* NaP2S6Sc in #43: PET-OMat-S (machine-learned potential) formation energy -0.89 eV per atom
* PrMn2Ge2 in I4/mmm: PET-OMat-S (machine-learned potential) formation energy -0.48 eV per atom
* CdHgS3Zn in #4: DFT-PBEsol (remark: without LO-TO splitting) highest zone-center phonon frequency 315 cm⁻¹
* CrN3TiZr in #107, (110) slab, film thickness 8.7 Å: BEEF-vdW work function 3.19 eV
* Cu2PSe4 in #121, (101) slab, film thickness 4.8 Å: DFT (r2SCAN) density of states within about 0.2 eV of the Fermi level 0.639 states/eV per atom
* NbMoPd4 in Pmmm, (110) surface, 6.8 Å film: DFT-PBEsol surface energy 2.15 J/m²
* AlNOZn in #29, (100) slab, film thickness 8.2 Å: OFR2 (remark: doubtful: it includes the strain energy of another functional's geometry) surface energy 1.68 J/m²
* Al6As3Ga12N13O2 in #157, middle pair: hybrid DFT (HSE06) density of states within about 0.4 eV of the Fermi level 0.089 states/eV per atom
* alpha-thorium tetrachloride, (100) slab, film thickness 6.4 Å: DFT-PBEsol (remark: doubtful: the cells may differ in a second way, such as a distortion that only some of them made, so their differences needn't come from the stated change) electron affinity 3.94 eV
* LaAl in Cmcm, Sn substituting for Al (10-fold site), 1 in 16: hybrid DFT (HSE06) substitution energy -0.51 eV
* Au5CaGaGe in #44: DFT (r2SCAN) density 12.28 g/cm³, mean distance to the nearest neighbour 2.596 Å, lattice constant a 4.140 Å, lattice constant b 7.326 Å, lattice constant c 10.41 Å, mean distance from Ga to its 7 nearest neighbours 2.662 Å
* KC2N2I in C2/m, neutral K vacancy, 24-atom cell: DFT (LDA) (remark: doubtful: the moment doesn't fit the electron count, so bands are partly filled on this k-mesh) calculated widest gap near the Fermi level 4.991 eV, calculated gap between filled and empty levels 0.000 eV
* HfSiTa in #139: DFT-PBEsol calculated band gap 0.00 eV
* Ag2CoF6Pd in #2, (110) slab, film thickness 6.4 Å: DFT (r2SCAN) ionization potential 6.89 eV
* NiTa8 in #139, (110) slab, film thickness 13.5 Å: optB88-vdW density of states within about 0.2 eV of the Fermi level 1.094 states/eV per atom
* DyNi2Ge2 in I4/mmm: PET-OMat-S (machine-learned potential) volume 16.1 Å³ per atom
* Ge2BiGaTe5 in R3m, Al substituting for Ge (site 1 of 2), 12.5% Al: r2SCAN+rVV10 density of states within about 0.4 eV of the Fermi level 0.306 states/eV per atom
* Y2PtTe in R-3m, (11-20) surface, 4.1 Å film: hybrid DFT (HSE06) calculated smallest direct gap 0.397 eV
* Al2NiPt in #225: MS0 density of states within about 0.2 eV of the Fermi level 0.383 states/eV per atom, mean Fermi velocity 8.063 10⁵ m/s
* SrMg2InSn in I4mm: DFT (r2SCAN) density of states within about 0.4 eV of the Fermi level 0.252 states/eV per atom
* CrMo4W4 in #69, (010) slab, film thickness 4.7 Å: DFT (r2SCAN) work function 4.21 eV
* PtRhVW in #47, substitutional tantalum on the tungsten site (Ta_W), substitution level 1/8: DFT (r2SCAN) density of states within about 0.4 eV of the Fermi level 0.608 states/eV per atom
* Al2SSe2 in I41md, Cl substituting for S, 1 in 6: DFT-PBEsol (remark: doubtful) net spin moment of the cell 0.111 μB, largest spin moment on one atom 0.015 μB
* PrRuSi in #129: DFT (r2SCAN) density of states within about 0.4 eV of the Fermi level 1.129 states/eV per atom, spin polarisation near the Fermi level 47.41 %, largest spin moment on one atom 2.112 μB [experiment: ordered moment 2.67 μB (for Pr, neutron diffraction)]